Simulation summary

Formula	Space group	Theory	Result	measured
LaAu2Ge2	I4/mmm	HSE06+D3	characteristic Debye temperature Θ 261 K	-
EuF2	Fm-3m	rev-vdW-DF2	net spin moment 2.3 Bohr magnetons per atom	-
FeAl₂O₄ (iron(II) aluminate)	Fd3̄m, No. 227	B3LYP	B0 198 GPa	bulk modulus = 193.9 GPa (normal spinel, literature compression study)
BeI2	I41/acd	r²SCANh	volume 36 Å^3/atom	volume = 33.01 Å³/atom (diffraction)
tetragonal TlInTe2	I4/mcm	PBE0	formation energy per atom -0.5 eV per atom	-
AlSb	F-43m	r²SCANh	clamped-ion dielectric permittivity ε(∞) 9.68	electronic permittivity = 10.24
Zn₃P₂S₈	P4̄n2, No. 118	DFT (r2SCAN)	binding energy per atom relative to free atoms 3.26 eV per atom	-
GdScO₃ (gadolinium scandium oxide)	Pnma, No. 62	DFT (r2SCAN)	computed lowest direct bandgap 4.51 eV	-